double perovskite lanthanum magnesium titanate by r2SCAN+rVV10 => average volume per atom 12.1 Å3/atom; vs observed: volume 12.10 Å³/atom (diffraction)
L10 PdAg (P4/mmm) by r2SCAN => shear modulus of elasticity 44 GPa, modulus of elasticity in tension 118 GPa
Cr2B3 (Cmcm, No. 63) by r2SCAN => maximum local magnetic moment 1.70 μ_B, net magnetization 0.00 T, magnitude of the spin polarization at the Fermi level 0.00 %
BeSnP2 (I-42d), interstitial Cu by a hydrogen-like model (on r2SCAN's band mass) (remark: a hydrogen-like estimate) => depth of the donor charge transition level from the CBM 0.04 eV, deepest defect level measured from the nearest band edge 0.04 eV